Simulation summary

Compound	Symmetry	Case	Method	Remark	Result	lab value
tetragonal CuPd₂Sn	P4/mmm, #123	-	HISS+SOC	-	calculated band gap 0.00 eV	-
K3Cd2Cl7	I4/mmm	-	HSE	-	calculated band gap 3.92 eV	-
monoclinic BaGaPdZn	Cm, #8	-	GGA-PBEsol	-	density of states within about 0.4 eV of the Fermi level 0.598 states/eV per atom	-
hexagonal HgP₂	P6₃/mmc, #194	8 GPa	HSE06+D3(BJ)	doubtful: it relaxed to a cell whose proportions differ from the given one's by over 8%	lowest optical phonon at the zone centre (negative if imaginary) 28.70 cm⁻¹	-
BaSrNBr	R3m	-	DFT-LDA	doubtful	hole mass (harmonic mean over directions) 5.999 m_e	-
tetragonal AlBP₂	P-4m2, #115	-1% axial strain in the [110] direction	PET-MAD-S 1.6 (machine-learned potential)	-	volume 15.7 Å³ per atom	-
TiZrSnC	P63mc	-	MACE-MPA-0 (machine-learned potential)	-	lowest optical phonon at the zone centre (negative if imaginary) 68.47 cm⁻¹	-
tetragonal InRu₃Y₄	P4/mmm, #123	-	HSE	doubtful: it includes the strain energy of another functional's geometry	formation energy -0.47 eV per atom	-
orthorhombic Si₃Ti₂V	Amm2, #38	(100) biaxial strain, ε = +1.6%	HSE	-	volume 14.0 Å³ per atom	-
tetragonal Ru₂VZn	P4/mmm, #123	uniaxial [110] strain of -1.5%, laterally clamped	HSE03	without LO-TO splitting	highest zone-center phonon frequency 302 cm⁻¹	-
tetragonal F₂FeO₂Pb₂	I4/mmm, #139	-	HSE03	doubtful	calculated band gap 1.86 eV	-
orthorhombic Al₂In₂N₃P	Pmm2, #25	-	PET-OMAD-S (machine-learned potential)	-	formation energy -0.46 eV per atom	-
tetragonal Mn₃NNi	P-4m2, #115	-	AM05	-	net magnetic moment 0.00 μB per atom	-
Al4SiC4	P63mc	-	GGA-PBEsol	-	lowest optical phonon at the zone centre (negative if imaginary) 80.50 cm⁻¹	-
monoclinic Ge₂HfO₈Zr	Cm, #8	15 GPa	GGA-PBEsol	-	lowest optical phonon at the zone centre (negative if imaginary) 81.09 cm⁻¹; mean electronic relative permittivity 4.171; long-wavelength refractive index (mean over directions) 2.042	-
monoclinic Ag₂In₃Ir	P2/m, #10	-	HSE	-	lowest optical phonon at the zone centre (negative if imaginary) 36.60 cm⁻¹	-
tetragonal AsCdNaO₄	I-4, #82	at the lattice parameters of NaZnAsO₄	HSE06+BSE	-	binding energy of the lowest direct exciton 0.714 eV; energy of the lowest bright exciton 3.898 eV; refractive index at 589 nm with excitons 1.852	-
tetragonal AlCu₂Ni	P4/mmm, #123	-	HSE	-	calculated band gap 0.00 eV	-
orthorhombic Mo₂NbP₄Ta	Pmm2, #25	-	HSE	-	formation energy -0.92 eV per atom	-
HgPbSe	P3m1	-	optPBE-vdW	doubtful: it relaxed to a cell whose proportions differ from the given one's by over 8%	hole mass (harmonic mean over directions) 0.585 m_e; shear modulus (Hill average) 6.77 GPa; Young's modulus (Hill average) 17.89 GPa; elastic constant C11 37.92 GPa; elastic constant C12 16.21 GPa	-
tetragonal As₂In₃P	I-4m2, #119	-	mBJ	-	calculated band gap 0.85 eV	As2In3P (alloy, F-43m): band gap = 0.7 eV (0 K, transmission edge and photoluminescence)
tetragonal Ca₂CuO₄	I4/mmm, #139	-	optB86b-vdW	-	formation energy -2.08 eV per atom	-
tetragonal CoRu₅Ta₂	I4/mmm, #139	3 GPa	r²SCAN	-	density of states within about 0.2 eV of the Fermi level 1.031 states/eV per atom	-
tetragonal Cs₂F₄Sr	I4/mmm, #139	-	PET-OMAD-S+D3(BJ) (machine-learned potential)	without LO-TO splitting	highest zone-center phonon frequency 388 cm⁻¹	-
orthorhombic PtTa₅	Cmmm, #65	-	WC	-	formation energy -0.24 eV per atom	-
trigonal BeHg₂S₄Zn	P3m1, #156	-	r²SCAN	-	volume 21.2 Å³ per atom	-
zinc-blende CdTe	F-43m	-	PBEsol+D3	-	volume 33.7 Å³ per atom	volume = 34.01 Å³/atom (diffraction)
tetragonal BaNNbO₂	P4mm, #99	-	PET-OMAD-S (machine-learned potential)	-	shear modulus (Hill average) 77.35 GPa; Young's modulus (Hill average) 190.2 GPa; elastic constant C11 296.6 GPa; elastic constant C12 106.4 GPa; elastic constant C13 76.20 GPa; elastic constant C33 104.7 GPa	-
rhombohedral BiNaS₂	R3m, #160	-	PET-OMAD-S (machine-learned potential)	-	elastic constant C44 8.23 GPa; Poisson's ratio (Hill average) 0.317; longitudinal speed of sound in a polycrystal 3.487 km/s; transverse speed of sound in a polycrystal 1.804 km/s; elastic Debye temperature 208.4 K	-
tetragonal Co₂Ge₂NbTa	P-4m2, #115	-	DFT-LDA	-	highest zone-centre vibration of the computed cell 322.4 cm⁻¹; energy of mixing from NbCoGe and TaCoGe in the F-43m structure -0.399 meV/atom	-
monoclinic S₅Se₂Sn₃TaTe	Pm, #6	-	HSE	-	calculated band gap 0.00 eV	-
rhombohedral CdMg₃STe₃	R3m, #160	-	TM	doubtful	hole mass (harmonic mean over directions) 0.433 m_e	-